First-principles data

With DFT-r2SCAN, we obtain for ZrRhP (space group Pnma) a reflectivity at 450 nm of 49 %, a reflectivity at 550 nm of 50 %, a reflectivity at 633 nm of 56 % and a reflectivity at 650 nm of 56 %. Experimentally, NaNiF3 (Pnma) has a Néel temperature of 156 K and a Curie-Weiss temperature of -280 K (orthorhombic). Calculations on sodium nickel trifluoride (space group Pnma) with r2SCAN+U yield a Néel temperature T_N of 109 K, a T_MFA of 152 K, a Curie–Weiss temperature of -155 K, a spin-wave bandwidth of 40 meV and a maximum magnon velocity of 14 km s⁻¹.